First-principles data

Formula, Symmetry, System, Method, Remark, Result, measured
Cd5SrSe6, C2/m, -, DFT-r2SCAN, doubtful, average electronic part of the relative permittivity 8.705; direction-averaged n(0) 2.950, -
Mg3BeTe2S2, Cm, -, DFT-PBEsol, -, average electronic part of the relative permittivity 5.515; direction-averaged n(0) 2.349, -
ZnCd3Se4, R3m, -, DFT-r2SCAN, doubtful, average electronic part of the relative permittivity 6.577; direction-averaged n(0) 2.564, -
Cu2BeSiS4, I-42m, +2% (100) biaxial strain, EV93, -, average electronic part of the relative permittivity 6.685; direction-averaged n(0) 2.586, -
KCdP, P4/nmm, -, DFT-PBEsol, doubtful, average electronic part of the relative permittivity 9.350; mean phonon thermal conductivity κ_ph at a temperature of 300 K 2.704 W/mK; lattice contribution to the thermal conductivity normal to the c axis at 300 K 3.312 W/mK; c-axis lattice thermal conductivity at 300 K 1.490 W/mK; Tr(κ_L)/3 at 300 K with zero isotopic mass variance 2.736 W/mK; direction-averaged n(0) 3.058, -
Rb3Cs5Te4, Pm, -, DFT-PBEsol, -, average electronic part of the relative permittivity 4.226; direction-averaged n(0) 2.056, -
In3CsBr4, Cmmm, constrained to the TlIn3Br4 lattice, DFT-PBEsol, doubtful, average electronic part of the relative permittivity 5.758; direction-averaged n(0) 2.400, -
KICl2, C2/c, -, DFT-PBEsol, -, average electronic part of the relative permittivity 2.958; direction-averaged n(0) 1.720, -
Ac4N2O3, C2/m, -, DFT-r2SCAN, -, average electronic part of the relative permittivity 5.115; direction-averaged n(0) 2.262, -
KAsF4, C2, -, DFT-PBEsol, -, average electronic part of the relative permittivity 2.225; direction-averaged n(0) 1.492, -
YScSbAsO8, I-4m2, -, DFT-PBEsol, -, average electronic part of the relative permittivity 4.147; direction-averaged n(0) 2.037; birefringence Δn (n_e − n_o) 0.148, -
A-type La2O3, -, uniaxial strain ε = +3% along [11-20], r2SCAN+D3(BJ)-ATM, -, average electronic part of the relative permittivity 4.449; direction-averaged n(0) 2.109, "unstrained La2O3 (P-3m1): electronic permittivity = 4 (refractive index squared), refractive index = 2.03 (at 589 nm, only one index listed)"
SrCaAl2Si2O8F2, C2, -, r2SCAN+D3(BJ)-ATM, -, average electronic part of the relative permittivity 2.791; direction-averaged n(0) 1.671, -
Sr4SnTe5, I4/mmm, +0.75% uniaxial strain along [001], DFT-PBEsol, doubtful, average electronic part of the relative permittivity 10.72; direction-averaged n(0) 3.273, -
Zn2HgCa3Te6, P3m1, -, DFT-PBEsol, doubtful, average electronic part of the relative permittivity 7.378; direction-averaged n(0) 2.716, -
ZnMgGeO4, Imma, -, DFT-r2SCAN, -, average electronic part of the relative permittivity 3.586; direction-averaged n(0) 1.894, -
Pb3Zn2BaS6, C2/m, -, DFT-r2SCAN, doubtful, average electronic part of the relative permittivity 8.238; direction-averaged n(0) 2.870, -
RbCs2AsF6, Fm-3m, -, DFT (LDA), -, average electronic part of the relative permittivity 2.505; direction-averaged n(0) 1.583; birefringence Δn (n_e − n_o) 0.000; lowest q = 0 optical phonon frequency ν_opt (minus sign if imaginary) -81.00 cm^-1, -
KAgF2, P63/mmc, -3% biaxial strain in the (11-20) plane, DFT-PBEsol, -, average electronic part of the relative permittivity 2.821; direction-averaged n(0) 1.680, -
Hg3Te2Cl2, I2_13, -, DFT-r2SCAN, -, average electronic part of the relative permittivity 6.354; direction-averaged n(0) 2.521; birefringence Δn (n_e − n_o) 0.000, "refractive index = 2.68 (at 700 nm, measured dispersion)"
scheelite-type VLuO4, -, -, GAM, -, average electronic part of the relative permittivity 4.954; direction-averaged n(0) 2.226; birefringence Δn (n_e − n_o) -0.120, -
SnCs2Cl2I2, I4/mmm, -, DFT-PBEsol, doubtful, average electronic part of the relative permittivity 4.869; direction-averaged n(0) 2.207, -
Si2CN4, Aea2, +1% (001) biaxial strain, DFT (LDA), -, average electronic part of the relative permittivity 3.565; direction-averaged n(0) 1.888, -
ZnSiPSb, Cc, -1.5% (001) biaxial strain, DFT-r2SCAN, doubtful, average electronic part of the relative permittivity 12.25; direction-averaged n(0) 3.500, -
ScGaAu2O6, P2/m, -, DFT-PBEsol, doubtful, average electronic part of the relative permittivity 6.929; direction-averaged n(0) 2.632, -
wurtzite BP, -, -, DFT-r2SCAN, -, average electronic part of the relative permittivity 8.677; direction-averaged n(0) 2.946, "BP (F-43m): electronic permittivity = 7.8 (300 K), refractive index = 3.1 (at 589 nm)"
LuSbO4, Cmmm, -, DFT-PBEsol, doubtful, average electronic part of the relative permittivity 4.494; direction-averaged n(0) 2.120, -
Cs2MgPbTe4, I-42m, -, DFT-r2SCAN, doubtful, average electronic part of the relative permittivity 6.502; direction-averaged n(0) 2.550, -
BaCaBiSbO6, R3, -, DFT-PBEsol, -, average electronic part of the relative permittivity 5.301; direction-averaged n(0) 2.302; birefringence Δn (n_e − n_o) -0.101, -
Ag2SbOF5, Imm2, -, SG4, -, average electronic part of the relative permittivity 2.519; direction-averaged n(0) 1.587, -
SnSr2, Fm-3m, -, AK13, -, average electronic part of the relative permittivity 7.965; direction-averaged n(0) 2.822; birefringence Δn (n_e − n_o) 0.000, -
Zr2PbBaO6, Imm2, -, DFT-PBEsol, -, average electronic part of the relative permittivity 5.521; direction-averaged n(0) 2.350; lowest q = 0 optical phonon frequency ν_opt (minus sign if imaginary) -27.21 cm^-1, -